formula, symmetry, system, method, remark, result, expt.
GaB₄N₄P, R3m, -, PET-OMat-S (machine-learned potential), without LO-TO splitting, top zone-centre optical mode 1184 cm-1, -
ordered Cd₀.₅Hg₀.₅Cl₂, C2/m, -, BLYP+D3, -, shear modulus (VRH average) 14.79 GPa; E_Hill 39.33 GPa, -
β-silicon nitride, -, starting from the P63 structure, hybrid DFT (HSE06), -, theoretical min. direct gap 6.004 eV, Si3N4 (Fd-3m): band gap = 5.05 eV
potassium niobium oxide, Pm-3m, -, PET-MAD-S 1.6 (machine-learned potential), -, V/N 12.8 Å³ per atom, KNbO3 (P4mm): volume = 12.98 Å³/atom (diffraction)
SZO, Amm2, -, DFT (PBEsol), -, crystallographic density Dx 5.321 g/cm^3; avg. NN distance rNN 2.145 angstrom; lattice constant a 4.120 angstrom; lattice parameter b 5.826 angstrom; cell parameter along the c axis 5.899 angstrom; average nearest-neighbor distance at the 5-coordinate Sr site 2.705 angstrom, SrZrO3 (Pnma): density = 5.48 g/cm³
ordered Sc₀.₅Al₁.₅BN₃, P3m1, under 16 GPa pressure, LAK, -, directional harmonic mean hole mass ⟨1/mh*⟩⁻¹ 0.871 m_0, -
ordered Ta₀.₅Nb₀.₅Co₂, F-43m, "ε = -2.4% along [001], all other strain components zero", DFT (PBE), -, mean density of states in a window of roughly ±0.2 eV centred on EF 1.505 states/eV per atom; spin polarisation near the Fermi level -9.33 %; maximum spin magnetic moment on a single atom 0.202 μ_B; E(ε) − E(0) 9.428 meV atom⁻¹; uniaxial stress (tension positive) -9.679 GPa, -
InSe, I4/mcm, -, hybrid DFT (HSE06), -, theoretical min. direct gap 0.305 eV, "InSe (rhombohedral, R3m): smallest direct gap = 1.35 eV"